1. tetragonal LaScO₂S in P4mm: GGA-PBEsol conduction-band effective mass 0.88 m_e
2. trigonal BaSrAl₂Ga₂O₈ in P3̄: r²SCAN+D4 maximum phonon frequency at Γ (simulation cell) 912.6 cm-1
3. 2H-WSe2 in P63/mmc, +1.5% uniaxial strain along [11-20]: GFN1-xTB (tight binding) volume 19 Å^3/atom [lab value: unstrained WSe2 (P63/mmc): volume = 20.15 Å³/atom (diffraction)]
4. fluorite-type PtAl2 in Fm-3m: r²SCAN (remark: without LO-TO splitting) highest-frequency Γ mode without LO–TO splitting 297 cm-1